{"formula": "Y4ZnAl3 intermetallic", "sg": "P4/mmm, tetragonal", "xc": "DFT-PBEsol", "density of states within about 0.2 eV of the Fermi level [states/eV per atom]": 0.484}
{"formula": "ScAgZn2 intermetallic", "sg": "Fm-3m, cubic", "case": "(110) face, 9.0 Å slab", "xc": "PET-OMat-S (machine-learned potential)", "surface energy [J/m²]": 1.07}
{"formula": "AgGaS2", "sg": "Pna21", "expt.": "AgGaS2 (I-42d): volume = 21.15 Å³/atom (diffraction)", "xc": "DFT-r2SCAN", "volume [Å³ per atom]": 21.6}
{"formula": "Pb4 Se3 Te1", "sg": "Cmmm, orthorhombic", "case": "Sb atom occupying a Te lattice site (Sb_Te), 1 out of 4", "xc": "DFT-PBEsol", "computed gap between filled and empty levels [eV]": 0.000}
{"formula": "Ti5AlSb2", "sg": "I4/mcm", "xc": "DFT-PBEsol", "formation energy [eV per atom]": -0.56}
{"formula": "Ta2Pt3S2Se8", "sg": "P-1", "case": "Bi substituting for Ta, 1 in 4", "xc": "r2SCAN+D3(BJ)", "lattice constant a [Å]": 3.702, "lattice constant b [Å]": 8.254, "lattice constant c [Å]": 11.59, "mean distance from the doped site to its 6 nearest neighbours [Å]": 2.824, "change in volume per atom [%]": 5.188}
{"formula": "platinum nickel boride Pt2Ni3B2", "sg": "C2/m, monoclinic", "case": "neutral vacancy on the B sublattice (V_B), 35-atom host supercell", "xc": "vdW-DF2", "density of states within about 0.4 eV of the Fermi level [states/eV per atom]": 0.724}
{"formula": "La4Te3S", "sg": "R-3m", "case": "(11-20) surface, 8.7 Å film", "xc": "DFT-HSE06", "computed band gap [eV]": 0.00}
{"formula": "hafnium telluride Hf5Te4", "sg": "I4/m, tetragonal", "case": "I atom occupying a Te lattice site (I_Te), 1 out of 12", "xc": "DFT-r2SCAN", "lattice constant a [Å]": 10.73, "lattice constant c [Å]": 3.778, "mean distance from the doped site to its 6 nearest neighbours [Å]": 2.979, "change in volume per atom [%]": -0.088}
{"formula": "Nb2CrFe3 intermetallic", "sg": "P63/mmc, hexagonal", "xc": "DFT-r2SCAN", "remark": "doubtful", "elastic constant C13 [GPa]": 82.36, "elastic constant C33 [GPa]": 288.4, "elastic constant C44 [GPa]": 82.69, "largest spin moment on one atom [μB]": 2.499, "Poisson's ratio (Hill average)": 0.265, "longitudinal speed of sound in a polycrystal [km/s]": 5.801}
{"formula": "Hg2 Se1 Te5 Zn4", "sg": "P3m1, trigonal", "xc": "DFT-HSE06", "computed widest gap near the Fermi level [eV]": 0.627, "computed gap between filled and empty levels [eV]": 0.627}
{"formula": "Bi1 O3 Sb1", "sg": "P21, monoclinic", "xc": "DFT-r2SCAN", "hole mass (harmonic mean over directions) [m_e]": 1.360}
{"formula": "magnesium zirconium titanium oxide Mg2ZrTiO6", "sg": "P21/c, monoclinic", "xc": "MACE-MPA-0 (machine-learned potential)", "remark": "doubtful: the cell and its end members may not have kept one structure", "energy of mixing from MgTiO3 and MgZrO3 in the Pnma structure [meV/atom]": 11.34}
{"formula": "MnIr8 intermetallic", "sg": "I4/mmm, tetragonal", "case": "neutral vacancy on the Ir sublattice (V_Ir) (next to 11 Ir and 1 Mn), 27-atom host supercell", "xc": "DFT-PBEsol", "density of states within about 0.4 eV of the Fermi level [states/eV per atom]": 0.991, "spin polarisation near the Fermi level [%]": 4.18, "largest spin moment on one atom [μB]": 2.560}
{"formula": "CaLaN4", "sg": "C2", "case": "neutral N vacancy (site 1 of 2), 24-atom cell, from the pure elements", "xc": "DFT-PBEsol", "formation energy [eV]": 0.41}
{"formula": "vanadium cobalt germanide VCoGe", "sg": "Pnma, orthorhombic", "case": "(100) face, 14.9 Å slab", "xc": "DFT-r2SCAN", "surface energy [J/m²]": 2.16}
{"formula": "rubidium indium bromide Rb2InBr5", "sg": "P4/mmm, tetragonal", "xc": "DFT-HSE06", "elastic constant C11 [GPa]": 19.67, "elastic constant C12 [GPa]": 1.63, "elastic constant C13 [GPa]": 3.87, "elastic constant C33 [GPa]": 37.87, "elastic constant C44 [GPa]": -0.73}
{"formula": "NbMoRuC", "sg": "P-6m2", "xc": "DFT-r2SCAN", "density of states within about 0.4 eV of the Fermi level [states/eV per atom]": 0.590}
{"formula": "CoPdNi", "sg": "C2/m", "case": "(100) surface, 15.9 Å film", "xc": "DFT-r2SCAN", "density of states within about 0.2 eV of the Fermi level [states/eV per atom]": 0.853, "spin polarisation near the Fermi level [%]": -69.17, "largest spin moment on one atom [μB]": 2.149}
{"formula": "Hf4 S1 Se1 Te6", "sg": "Pm, monoclinic", "case": "neutral native Hf interstitial (Hf_i), 24-atom supercell, referenced to the pure elements", "xc": "MACE-MPA-0+D3(BJ) (machine-learned potential)", "formation energy [eV]": -1.73}
{"formula": "MoRh2Cu", "sg": "I4/mmm", "case": "(100) surface, 7.7 Å film", "xc": "DFT-r2SCAN", "work function [eV]": 4.81}
{"formula": "silver indium selenide AgInSe2", "sg": "R-3m, rhombohedral", "case": "Cd atom occupying an Ag lattice site (Cd_Ag), 1 out of 7", "xc": "DFT-PBEsol", "density of states within about 0.4 eV of the Fermi level [states/eV per atom]": 0.284}
{"formula": "Fe2Sn3Pb intermetallic", "sg": "Fmm2, orthorhombic", "xc": "DFT-PBEsol", "net magnetic moment [μB per atom]": 0.52}
{"formula": "In2 Mn1 O8 Te1", "sg": "Cmmm, orthorhombic", "case": "(010) face, 10.4 Å slab", "xc": "DFT-r2SCAN", "surface energy [J/m²]": 0.63}
{"formula": "Br4 In1 O1 Ta1", "sg": "C2, monoclinic", "case": "free-standing 2D crystal, 2L", "xc": "TASK", "ionization potential [eV]": 6.43}
{"formula": "As1 Nb2 P1", "sg": "Imm2, orthorhombic", "case": "(010) face, 15.3 Å slab", "xc": "rMS-RPBEl", "work function [eV]": 4.44}
{"formula": "Pt1 S2 Se2 Sn1", "case": "neutral vacancy on the Se sublattice (V_Se) (next to 1 Pt and 2 Sn) in a sheet, 36-atom host supercell", "xc": "DFT-HSE06", "remark": "doubtful", "ionization potential [eV]": 6.05}
{"formula": "heterogenite-3R (HCoO2)", "case": "neutral vacancy on the O sublattice (V_O), 64-atom supercell, referenced to the pure elements", "xc": "DFT-HSE06", "remark": "doubtful: it includes the strain energy of another functional's geometry", "formation energy [eV]": 3.37}
{"formula": "lanthanum zinc arsenide LaZnAs2", "sg": "P4/nmm, tetragonal", "case": "(100) face, 6.1 Å slab", "xc": "rev-vdW-DF2", "density of states within about 0.2 eV of the Fermi level [states/eV per atom]": 0.375}
{"formula": "Y4ZnC2Bi", "sg": "P-6m2", "xc": "DFT-r2SCAN", "density of states within about 0.4 eV of the Fermi level [states/eV per atom]": 0.565}
{"formula": "lanthanum cobalt germanide La2CoGe2", "sg": "C2/m, monoclinic", "case": "neutral Co-on-Ge antisite (Co_Ge) (9-fold site), 30-atom supercell, referenced to the pure elements", "xc": "DFT-HSE06", "remark": "doubtful: it includes the strain energy of another functional's geometry", "formation energy [eV]": -2.99}
{"formula": "La2Zn7Ga intermetallic", "sg": "P-4m2, tetragonal", "xc": "DFT-r2SCAN", "density of states within about 0.4 eV of the Fermi level [states/eV per atom]": 0.533}